Calculated properties

Compound  Symmetry  System  Theory  Remark  Electron affinity (EA) [eV]  measured
PbSeSn2Te2  P3m1, No. 156  (11-20) facet, 8.8 Å slab  DFT-PBEsol  -  3.97  -
thortveitite-type In2Ge2O7  C2/m  (110) surface, 10.6 Å film  DFT (LDA)  -  6.20  -
β-tellurium dioxide  Pbca, No. 61  isolated sheet, 2L  PBEsol+D3(BJ)  -  3.31  -
H6Na2O6Sn  R-3, No. 148  isolated sheet, 1L  PBE+D3(BJ)  -  2.07  -
thortveitite-type Mg2As2O7  C2/m  (110) surface, 5.2 Å film  DFT-r2SCAN  -  3.78  -
ordered In0.5Ga0.5As0.5P0.5  P3m1, No. 156  (11-20) facet, 8.3 Å slab  PBE0@PBE  -  3.36  -
4H-tin(IV) sulfide  -  isolated sheet, 3L  PBE+D3  -  5.32  SnS2 (P-3m1): electron affinity 4.16 eV (single crystal, 300 K, slight surface contamination, possible band bending, XPS and IPES)
BiSbSe3  R3m, No. 160  isolated sheet, 1L  PBE+D3(BJ)  doubtful  4.88  -
CFKO3Sr  P-6m2, No. 187  (11-20) facet, 7.8 Å slab  r²SCAN+D3(BJ)-ATM  -  1.46  -
ordered Mg0.5Zn0.5Br2  P2/m, No. 10  isolated sheet, 2L  PBE+D4  -  3.65  -
CdHgTe2  P3m1  (11-20) surface, 6.9 Å film  DFT-r2SCAN  -  3.80  -
GeHfO4  Cmmm, No. 65  (100) facet, 6.6 Å slab  WC  -  6.57  -
orthorhombic germanium monosulfide  -  isolated sheet, 2L  HSE06@PBE  -  3.18  GeS (Pnma): electron affinity 4.11 eV (photoemission ionisation energy minus band gap)
lithium hydride  Fm-3m, No. 225  (110) facet, 14.1 Å slab  DFT-PBE  -  1.16  -
rock-salt PbTe  Fm-3m  (110) surface, 13.7 Å film  HSE06@PBE  -  3.77  PbTe (Fm-3m): electron affinity 4.7 eV
AlGa2Sb3  Imm2, No. 44  (100) facet, 6.5 Å slab  rVV10  -  4.71  -
Sb2Se2Te  R-3m, No. 166  isolated sheet, 2L  HSEsol  -  4.73  -
3R-MoS2  R3m  sheet, 1 layer  rSCAN  -  4.29  MoS2 (P63/mmc): electron affinity 4 eV
bismuth antimonide  R3m, No. 160  (11-20) facet, 8.8 Å slab  PBE+D3(BJ)  -  4.16  -
Zn2SSe  P3m1  (11-20) surface, 5.8 Å film  DFT-PBEsol  -  3.53  -
ordered Mg0.25Cd0.5Zn0.25Te  Cm, No. 8  (010) facet, 9.2 Å slab  DFT-PBE  -  3.74  -
Al3PAs2  Cc  (010) surface, 17.9 Å film  DFT-PBEsol  -  4.56  -
LaNbO8Si2  I-4m2, No. 119  (100) facet, 6.9 Å slab  DFT-r2SCAN  -  4.60  -
Al5PAs4  R3m  (11-20) surface, 6.0 Å film  PBE+D3  -  4.95  -